First-principles data

Task: estimate the DFT-PBEsol result for hydrogen incorporated on the oxygen sublattice (H_O) (site 3 of 4) in VNbO5 [#62] (1 in 20).
Answer: substitution energy E_sub 3.92 eV

Q: What does r2SCAN-L give for Sb substituting for Ru in Ru2Al3 [I4/mmm] (1 in 10) (remark: doubtful: the average over energy may be far from the value at the Fermi level itself, and can even change the other way)?
A: The average DOS within approximately ±0.4 eV of the Fermi level is 0.294 states/eV per atom.

Q: What does optB88-vdW give for a neutral tungsten self-interstitial (W_i) in 2H-WTe2 (24-atom cell, Te-rich) (remark: doubtful: it includes the strain energy of another functional's geometry)?
A: The formation enthalpy is 3.78 eV.

Task: estimate the r2SCAN+rVV10 result for Co substituting for Cr in Cr [Im-3m] (1 in 32) (remark: doubtful).
Answer: substitution energy E_sub -6.75 eV

Q: What does DFT-r2SCAN give for bismuth incorporated on the silicon sublattice (Bi_Si) in V6SiC3 [#11] (1 in 4)?
A: The average DOS within approximately ±0.4 eV of the Fermi level is 0.653 states/eV per atom.

Q: What does DFT-HSE06 give for Mg substituting for In (next to 12 In) in YIn7 [Fm-3m] (1 in 28)?
A: The average DOS within approximately ±0.4 eV of the Fermi level is 0.420 states/eV per atom.

Q: What does DFT-HSE06 give for In substituting for Al in YAg8Al4 [C2/m] (1 in 8)?
A: The substitution energy E_sub is 0.45 eV.

Task: estimate the DFT-r2SCAN result for aluminum incorporated on the zinc sublattice (AlZn) (site 3 of 3) in ordered Cd0.125Hg0.5Zn0.375S [#156] (1 in 9).
Answer: lattice constant a 4.021 Å, c 26.91 Å, avg. dopant–NN distance (4 neighbors) 2.321 Å and change in cell volume per atom 0.543 %

Task: estimate the DFT-r2SCAN result for a neutral platinum-on-palladium antisite defect (PtPd) in Pd3PtFe12 [#229] (32-atom cell).
Answer: average DOS within approximately ±0.4 eV of the Fermi level 0.874 states/eV per atom, spin polarization ratio near the Fermi energy -73.14 %, cell spin magnetic moment 74.07 μ_B and highest spin magnetic moment among all atomic sites 3.086 μ_B

Q: What does DFT-PBEsol give for the (110) surface plane of Zn3CuHf4 [#123] (4.6 Å film)?
A: The surface energy σ is 1.96 J/m2.

Q: What does rVV10 give for sulfur incorporated on the selenium sublattice (SSe) in GaPSe4 [#112] (1 in 32)?
A: The substitution energy E_sub is -0.39 eV.

Task: estimate the SG4 result for LiNbO3-type MgTiO3 [R3c].
Answer: average volume per atom 10.1 Å³ per atom
As measured, MgTiO3 (R-3) has a volume of 10.25 Å³/atom (diffraction).

Q: What does DFT-HSE06 give for AlGaNP [#26]?
A: The calculated minimum direct band gap is 1.131 eV and the harmonic mean of the directional hole effective masses is 0.466 m_0.

Task: estimate the vdW-DF-C09 result for a neutral vacant tellurium site (VTe) in ScTeI [#156] (27-atom cell, from the pure elements) (remark: doubtful: it includes the strain energy of another functional's geometry).
Answer: formation enthalpy 3.68 eV

Q: What does DFT-PBEsol give for the (001) surface plane of AlAg2 [#15] (6.9 Å film) (remark: doubtful)?
A: The average DOS within approximately ±0.2 eV of the Fermi level is 0.519 states/eV per atom.

Task: estimate the DFT-PBEsol result for Zn5Ag7Sr [#5].
Answer: average DOS within approximately ±0.4 eV of the Fermi level 0.339 states/eV per atom